formula  space group  case  measured  theory  remark  ionization energy [eV]
GeSe8Sn3  P-3m1  freestanding sheet, 2-layer slab  -  HSE03  -  6.24
CaO6SrTi2  -  thin (100)-oriented layer, around 8 Å in thickness  -  PBE0+D3(BJ)  -  7.48
CO2  P3_221  (0001)-oriented surface, 6.1 Å slab  -  PBEsol  -  9.21
Sn2S3Se  -  sheet  -  LDA  -  6.25
MgP2Si  Pna2_1  (010)-oriented surface, 4.0 Å slab  -  PBEsol  -  5.95
F4Pt  Fdd2  (110)-oriented surface, 13.5 Å slab  -  AM05  -  8.09
Br2MoP2W  -  freestanding sheet  -  PBEsol  doubtful  3.37
In2SeS  P63mc  sheet, 2 layers  -  LDA  doubtful  6.37
Ga2AsSb  P3m1  (11-20) surface, 8.5 Å film  -  PBE  -  4.95
As2Fe2Sr  I4/mmm  (101)-oriented surface, 3.8 Å slab  -  PBE  -  4.42
α-SnSe  Pnma  sheet, 3 layers  SnSe (orthorhombic (GeS-type, Pnma)): ionisation energy 4.92 eV ((100) face, XPS secondary cut-off)  HSE06@PBE  -  4.64
CdMgTe2  R3m  (11-20)-oriented surface, 9.3 Å slab  -  LDA  -  5.78
S5TeW3  Cm  freestanding sheet, number of layers: 1  -  PBEsol  doubtful  5.06
PtSeTe  -  freestanding sheet  -  PBE  doubtful  5.58
O4SSn  -  freestanding sheet  -  PBE0@PBE  -  9.14
InCl  Cmcm  (001) surface, 20.3 Å film  -  PBE  -  5.05
AlAs4GaIn2  Cm  (010)-oriented surface, 6.3 Å slab  -  MS2  -  5.23
BiGe2SbTe5  Cm  (010)-oriented surface, 12.1 Å slab  -  PBE  -  4.56
zinc-blende HgTe  -  (110)-oriented surface, 13.8 Å slab  HgTe (F-43m): ionisation energy 5.5 eV (photoelectric threshold)  PBEsol  -  4.83
AlN  -  freestanding sheet  -  r2SCAN  -  5.56
Mg5S3Se2  R3m  (11-20)-oriented surface, 8.2 Å slab  -  PBE  -  6.30
cubic ClCsO4  -  (001)-oriented surface, 12.1 Å slab  -  r2SCAN  -  7.41
ScInN2  -  (11-20) film, about 7 Å thick, with Al for the outermost Sc  -  RPBE  -  5.43
β-Ga2O3  C2/m  (100) surface, 17.7 Å film  -  HSE06@PBE  -  8.31